| Formula | Symmetry | Case | Functional | Remark | Result | observed |
|---|---|---|---|---|---|---|
| SrCaAsI | Pmm2 | - | LAK | - | harmonic mean of the directional hole effective masses 0.926 mₑ | - |
| hcp Ni | P63/mmc | +3% biaxial strain in the (0001) plane, other dimensions held | revPBE | - | mean density of states in a window of roughly ±0.2 eV centred on EF 2.240 states/eV per atom; near-EF spin polarization -84.39 %; largest local spin magnetic moment μ_spin 0.666 μ_B; E_strain 22.04 meV atom⁻¹; ⟨σ∥⟩ (tension positive) 11.57 GPa | unstrained Ni (fcc, Fm-3m): ordered moment 0.6 μB (for Ni, 0 K, neutron diffraction) |
| Cd2OS | P3m1 | +2.4% biaxial strain in the (0001) plane | PET-OMat-S+D3(BJ) (machine-learned potential) | - | volume 21.1 A^3/atom | - |
| monoclinic SnTi2Pb3O9 | Cm, monoclinic | - | WC | - | computed lowest direct bandgap 2.123 eV | - |
| tetragonal NbTiSr2O6 | I4/m, tetragonal | - | MACE-MPA-0 (machine-learned potential) | - | E_f -3.12 eV atom⁻¹ | - |
| trigonal Al2Ta3Ti3C4 | P-3m1, trigonal | - | DFT (LDA) | doubtful: it includes the strain energy of another functional's geometry | E_f -0.78 eV atom⁻¹ | - |
| cubic SnHfSrBaO6 | F-43m, cubic | - | GW (G0W0 from PBE) | - | computed lowest direct bandgap 5.753 eV | - |
| W2MoSi6 | C222 | at 2.5 GPa | PET-OMat-S+D3(BJ) (machine-learned potential) | - | lowest Γ-point phonon frequency excluding acoustic modes (imaginary reported as negative) 149.9 cm⁻¹ | - |
| SnMoTe4 | P2/m | - | SevenNet-0 (machine-learned potential) | doubtful: it includes the strain energy of another functional's geometry | E_f -0.18 eV atom⁻¹ | - |
| hexagonal Rh2Th | P6_3/mmc, hexagonal | under an applied pressure of 4.5 GPa | PET-OMat-S (machine-learned potential) | - | volume 18.7 A^3/atom | Rh2Th (P63/mmc) at ambient pressure: volume 18.09 Å³/atom (diffraction) |
| rhombohedral CdSiN2 | R3m, rhombohedral | under biaxial strain of +1% in the (0001) plane | DFT (LDA) | - | E_strain 1.500 meV atom⁻¹; ⟨σ∥⟩ (tension positive) 2.776 GPa | - |
| monoclinic NbInO2S2 | P2_1, monoclinic | under biaxial strain of +0.8% in the (001) plane | DFT-PBEsol | - | E_strain 0.840 meV atom⁻¹; ⟨σ∥⟩ (tension positive) 1.282 GPa | - |
| tetragonal Ti4CN2 | I4/mmm, tetragonal | - | SevenNet-0 (machine-learned potential) | - | volume 11.0 A^3/atom | - |
| cubic TiN | Fm-3m, cubic | same cell size and shape as TiC | MACE-MPA-0 (machine-learned potential) | - | incompressibility 202 GPa | unstrained TiN (Fm-3m): bulk modulus 277 GPa |
| orthorhombic ZrHf3O8 | Pmm2, orthorhombic | under an applied pressure of 6 GPa | HSE06@PBE | - | computed bandgap energy 6.35 eV | - |
| InGa3Al2N6 | Cm | - | DFT-PBE | - | minimum first-shell coordination distance d_min of N 1.869 Å; maximum distance from N to its first-shell neighbors 2.176 Å | - |
| MoWS4 | - | 2D sheet | TPSS | - | VBM depth below vacuum 5.85 eV | - |
| TiSi | Fm-3m | - | DFT (r2SCAN) | - | volume 16.5 A^3/atom | - |
| monoclinic GeSnO2 | P2_1/m, monoclinic | - | HSE06@PBE | - | computed lowest direct bandgap 2.638 eV | - |
| Ni2AgAl | Fm-3m | - | DFT-PBEsol | - | mean density of states in a window of roughly ±0.2 eV centred on EF 0.577 states/eV per atom; Fermi velocity averaged over the Fermi surface 5.233 10⁵ m/s; C11 159.5 GPa; C12 174.7 GPa; C44 79.40 GPa | - |
| monoclinic SnAg2Au3 | C2/m, monoclinic | under biaxial strain of -1.2% in the (001) plane | DFT-PBEsol | doubtful | E_strain 4.091 meV atom⁻¹ | - |
| orthorhombic InBPAs | Pmm2, orthorhombic | - | PET-OMat-S (machine-learned potential) | - | ΘD (elastic) 281.5 K | - |
| tetragonal OsFeSr2O6 | I4/mmm, tetragonal | - | PET-OMat-S (machine-learned potential) | - | volume 12.5 A^3/atom | - |
| trigonal VWS2Se2 | P-3m1, trigonal | - | PBE+D3(BJ) | - | volume 18.3 A^3/atom | - |